At the GFN1-xTB (tight binding) level, B$_{2}$NP (#160) shows a mean atomic volume of 8.9 Å³ per atom. At the PET-OMAD-S (machine-learned potential) level, AgNbWAl$_{9}$ (#42) shows a mean atomic volume of 15.7 Å³ per atom. At the SevenNet-0 (machine-learned potential) level, ZrTa$_{2}$W$_{3}$ (#123) shows a mean atomic volume of 17.7 Å³ per atom. At the EAM (force field) level, Ni$_{9}$Cu$_{2}$Ag (#12) shows a mean atomic volume of 11.6 Å³ per atom. According to r2SCAN+rVV10, FrRbAg$_{2}$Te$_{2}$ (#12) has a mean atomic volume of 35.6 Å³ per atom. According to DFT-r2SCAN, MgSnSSe (#12) has a mean atomic volume of 22.9 Å³ per atom. At the rev-vdW-DF2 level, TiCu2Ge (P4/mmm) shows a mean atomic volume of 13.9 Å³ per atom. At the DFT-r2SCAN level, BaZrN$_{2}$ (#129) (P = 16 GPa) shows a mean atomic volume of 16.2 Å³ per atom. At the DFT-PBEsol level, Cs$_{3}$TaSeTe$_{3}$ (#160) shows a mean atomic volume of 44.9 Å³ per atom. At the PET-MAD-S 1.6 (machine-learned potential) level, Y10PN (P2/m) shows a mean atomic volume of 29.5 Å³ per atom. At the DFT-PBEsol level, La$_{2}$O$_{3}$ (lanthana) (#167) shows a mean atomic volume of 17.1 Å³ per atom. Experiment gives La2O3 (Ia-3) a volume of 18.62 Å³/atom (diffraction). At the DFT-PBEsol level, BaMnWO$_{6}$ (#149) (+1% uniaxial strain parallel to [11$\bar{2}$0]) shows a mean atomic volume of 14.2 Å³ per atom.